According to DFT-HSE06, V (vanadium metal) (Pm-3n, no. 223) has an average DOS within approximately ±0.4 eV of the Fermi level of 0.778 states/eV per atom and a highest phonon frequency at q = 0 for the cell used in the calculation of 364.1 1/cm.
At the AM05 level, wurtzite boron nitride shows a calculated E_g (direct) of 8.219 eV. Experiment gives BN (hexagonal (h-BN), P63/mmc) a smallest direct gap of 6.4 eV (film, 300 K, photocurrent spectroscopy).
At the SevenNet-0 (machine-learned potential) level, CoSi2 (cobalt disilicide) (I4/mcm, no. 140) shows a min. optical phonon freq. at Γ (imag. as negative) of -94.74 1/cm.
According to DFT-PBEsol, Ga2InSb3 (Pmm2, no. 25) has a G_VRH of 26.02 GPa, a Hill-averaged Young's modulus of 66.11 GPa, a Poisson's ratio (Voigt–Reuss–Hill average) of 0.271, a Vickers hardness predicted by an empirical model of 3.928 GPa, a longitudinal wave speed c_L in a polycrystal of 3.837 km s⁻¹ and a polycrystalline transverse sound velocity of 2.152 km s⁻¹.
At the DFT-r2SCAN level, V2CdMgO7 (C2, no. 5) (remark: doubtful) shows a direction-averaged hole mass m_h (harmonic mean) of 3.746 m_e.
At the DFT-HSE06 level, Mg6S2Te3Se (P1, no. 1) shows a calculated E_g (direct) of 3.118 eV.
At the TM level, half-Heusler CoMnTe shows a mean atomic volume of 15.9 Å³/atom.
According to DFT-r2SCAN, BaCaBeSb2 (Cmc21) (-0.8% biaxial strain in the (100) plane) has a largest Sb–ligand distance in the first coordination shell of 2.684 Å and a strain perpendicular to the (100) plane of 0.544 %.
At the CAM-B3LYP level, Al2In5As7 (R3m, no. 160) shows a calculated E_g (direct) of 3.088 eV.
At the DFT-HSE06 level, TiTa3Zr4Ge4 (I-42m, no. 121) (remark: without LO-TO splitting) shows a maximum zone-center phonon frequency (no LO-TO splitting) of 314 1/cm.
At the DFT-PBEsol level, hexagonal close-packed palladium shows a volumetric mass density of 12.10 g/cm^3, a mean nearest-neighbour (NN) spacing of 2.719 Å, a lattice constant a of 2.719 Å, a lattice parameter c of 4.562 Å and an average of the 12 shortest interatomic distances from the Pd site of 2.744 Å. Experimentally, Pd (cubic, Fm-3m) has a density of 12 g/cm³ (293 K).
At the Hartree-Fock level, PtHf3S7Te (R3m, no. 160) shows a calculated E_g (direct) of 6.925 eV.